C16H16N6O8 (C2): calculated and measured properties

### Volume
| source | value | notes |
|---|---|---|
| r2SCAN+rVV10 | 9.38 Å³/atom | calculated |
| expt. | 10.09 Å³/atom | 295 K, diffraction |